Task: estimate the DFT-HSE06 result for Mo2FeCsO8 (P-3) (remark: not the ground state).
Answer: theoretical maximum gap around the Fermi energy 3.626 eV, theoretical electronic gap between occupied and empty levels 3.626 eV and maximum site-projected spin moment 4.213 μB

Task: estimate the PET-OMat-S (machine-learned potential) result for NiPtCo4 (P6/mmm).
Answer: average volume per atom 11.9 Å³/atom

Task: estimate the DFT-HSE06 result for a neutral interstitial Li atom (Li_i) in CdSr2TeO6 (C2/m) (30 atoms per supercell).
Answer: theoretical maximum gap around the Fermi energy 3.078 eV and theoretical electronic gap between occupied and empty levels 0.000 eV
As measured, undoped CdSr2TeO6 (P21/c) has a band gap of 3.8 eV (powder, diffuse reflectance).

Task: estimate the WC result for Ni5Mo (F-43m).
Answer: electronic density of states near the Fermi level (within about 0.4 eV) 1.005 states/eV per atom

Task: estimate the rVV10 result for V substituting for W (next to 6 S) in WMoS2Se2 (P-6m2) (1 in 6) (remark: doubtful).
Answer: total magnetic moment per cell 0.337 μB and maximum site-projected spin moment 0.167 μB

Task: estimate the DFT-r2SCAN result for the (001) surface of ZrIr4Sn6 (I-42m) (14.4 Å film).
Answer: electronic density of states near the Fermi level (within about 0.2 eV) 0.462 states/eV per atom

Q: What does DFT-HSE06 give for S substituting for N (next to 3 Ta and 3 W) in TaW3N4 (P-6m2) (1 in 16)?
A: The electronic density of states near the Fermi level (within about 0.4 eV) is 0.312 states/eV per atom.

Q: What does DFT-r2SCAN give for HfTl2Br2I4 (C2/m)?
A: The average volume per atom is 38.4 Å³/atom.

Task: estimate the r2SCAN+rVV10 result for a neutral Pt vacancy (V_Pt) (next to 1 Fe, 7 Ni and 4 Pt) in Ni5Pt6Fe (Cmmm) (36-atom cell, chemical potentials of the pure elements) (remark: doubtful: it includes the strain energy of another functional's geometry).
Answer: formation enthalpy 2.15 eV

Task: estimate the optB88-vdW result for the L12 Rh3Sc(111) surface (4.5 Å thick film) (remark: doubtful: it includes the strain energy of another functional's geometry).
Answer: specific surface energy 2.09 J/m2

Q: What does DFT-PBEsol give for ordered In0.5Al0.5As0.5Sb0.5 (P3m1)?
A: The compression modulus is 54 GPa.

Task: estimate the DFT-r2SCAN result for Co substituting for Ni in HfNi4Au (F-43m) (1 in 16).
Answer: a-axis lattice constant 6.757 Å, mean dopant-site bond length (CN = 6) 2.378 Å and volume change per atom 0.341 %

Task: estimate the r2SCAN+rVV10 result for substitutional Mo on the Hf site (Mo_Hf) in HfYBa2O6 (Fm-3m) (1 of 4 replaced) (remark: doubtful: the cells may be in different spin or electronic states, so their differences needn't come from the stated change).
Answer: substitution energy E_sub -0.27 eV

Q: What does DFT-r2SCAN give for the Cd2BeO3(110) surface (Cmc21) (15.0 Å thick film)?
A: The VBM depth below vacuum is 5.54 eV.

Q: What does vdW-DF give for the Ni2PdFe2Mn(110) surface (P4mm) (7.4 Å thick film)?
A: The magnetic moment is 1.86 μB per atom.

Q: What does r2SCAN+D3(BJ)-ATM give for the (010) surface of CaNb2O6 (C2/m) (5.7 Å film)?
A: The VBM depth below vacuum is 6.77 eV.